According to PBEsol, ordered Cd0.375Zn0.625S0.5Se0.5 (P3m1, trigonal) (at 4 GPa) has an electron effective mass of 0.12 m0.
According to r²SCAN, bismuth sulfide (Bi2S3) (Pccn, orthorhombic) (remark: doubtful) has an electron effective mass of 0.36 m0. In the lab, Bi2S3 (Pnma) shows an electron mass of 0.76 m_e (polycrystal, 3.4e+19 carriers per cm³, 295 K).